crystal  symmetry  system  theory  volume [Å³ per atom]  experiment
K2Pt  I4/mcm  -  r²SCAN  32  -
BiSeI  Pnma  -  r2SCAN+rVV10  35  volume = 32.34 Å³/atom (293 K, diffraction)
Li21Nb3Ir2Te4  P4/nmm  no spin  r²SCAN  21  -
Al2NiCa  No. 63  -  r²SCAN  19  -
cobaltite (CoAsS)  -  -  r²SCAN  14  volume = 14.49 Å³/atom (diffraction)
PtLaB  No. 198  -  r²SCAN  18  -
Sb4Te3Se3  Cm  -  rev-vdW-DF2  31  -
InPt  No. 191  -  r2SCAN+rVV10  20  -